Simulation summary

At the PBE+D3(BJ) level, Ge2 In1 Ta1 Te8 (Cm) (+0.75% uniaxial strain along [010]) shows a lattice parameter a of 15.26 Å, a lattice parameter b of 3.947 Å, a unit cell dimension c of 11.29 Å, a crystal density of 7.154 g/cm^3, a mean distance to the closest neighbouring atom of 2.756 Å and a d_min(In–first shell) of 2.826 Å.
According to r²SCAN, Sc2InGaO6 (R3) has a mean atomic volume of 11.4 Å³ per atom.
According to WC, AlGaSb2 (P4/mmm) has a DOS within ~0.2 eV of EF of 0.549 states/eV per atom and a Fermi velocity averaged over the Fermi surface of 8.499 10⁵ m/s.
At the HSE06@PBE level, Al1 B7 N8 (Cm) (at 1 GPa) shows a computed Eg^dir of 3.620 eV.
According to r2SCAN+D4, Al1 Ga1 N2 (P3m1) (+3% biaxial strain in the (0001) plane) has a computed Eg^dir of 2.957 eV.
At the r²SCAN level, O8 Si1 Sn3 (C2/m) (+1% biaxial strain in the (001) plane) shows a first-shell Sn bond distance (max.) of 2.111 Å and an ε⊥ (normal to the (001) plane) of -1.125 %.
According to HSE06, O2 Pb1 S1 Ti1 (P4mm) has a computed Eg^dir of 2.122 eV.
At the MACE-MPA-0 (machine-learned potential) level, C1 Li4 O1 S6 (P31m) shows a formation energy from the elements of -0.47 eV/atom.
At the rev-vdW-DF2 level, C8 Ta5 W3 (R-3m) shows a DOS within ~0.4 eV of EF of 0.360 states/eV per atom.
As measured, BN (hexagonal layered, P63/mmc) has a smallest direct gap of 6.36 eV (film, 300 K, photocurrent excitation spectroscopy). According to GGA-PBEsol, h-BN (P63/mmc) has a computed Eg^dir of 3.474 eV.
According to PET-OMat-S (machine-learned potential), Cd1 O6 Si2 Zn1 (Cm) has a mean atomic volume of 9.9 Å³ per atom.
At the PBE+U level, Ni3 O5 Sr2 (Immm) shows a maximum site-projected spin moment of 1.740 Bohr magnetons.
At the r²SCAN level, Co1 O9 Se3 Sr2 (P-1) shows a magnetic moment of 0.00 Bohr magnetons per atom.
According to GGA-PBEsol, Al1 Bi2 Fe1 O6 (R3) (+2.25% shear strain between [1-100] and [0001]) (remark: doubtful) has a direction-averaged hole mass mh (harmonic mean) of 2.887 m₀.
According to HSE06, an isolated sheet of Hf1 S2 Se2 Sn1 (on the lattice of TiSnS2Se2) has a computed Eg of 0.00 eV.
According to r²SCAN, chalcopyrite BeSnAs2 (I-42d) (remark: without LO-TO splitting) has a top zone-centre optical mode of 517 1/cm.
According to GGA-PBE, MgSe (magnesium selenide) (P6_3mc) (+1.2% shear strain between [11-20] and [1-100]) has a CBM effective mass of 0.19 m₀.
At the GGA-PBEsol level, Li2MgI4 (P-42m) shows a formation energy from the elements of -1.28 eV/atom.
According to r²SCAN, O6 Sc1 Sn2 Ta1 (Fm-3m) (at 20 GPa) has a computed Eg^dir of 2.142 eV.
At the r²SCAN level, SnSiGeO6 (P1) (-4.5% biaxial strain in the (001) plane, other dimensions held) shows a mean in-plane stress (negative in compression) of -3.939 GPa.
At the PET-OMAD-S (machine-learned potential) level, N5 Nb4 Ta1 (P-6m2) shows a mean atomic volume of 10.7 Å³ per atom.
At the LDA level, Co12 Ta1 Ti1 W2 (Amm2) (+0.75% biaxial strain in the (001) plane) shows a DOS within ~0.4 eV of EF of 0.989 states/eV per atom.
According to GGA-PBE, HfZrGe2Se8 (C222) (on the lattice of HfZrTi2Se8) has a DOS within ~0.4 eV of EF of 0.535 states/eV per atom.
At the PET-MAD-S 1.6 (machine-learned potential) level, chalcopyrite-type LiPN2 (-1% biaxial strain in the (001) plane) shows an E(ε) − E(0) of 0.902 meV/atom and a mean in-plane stress (negative in compression) of -1.576 GPa.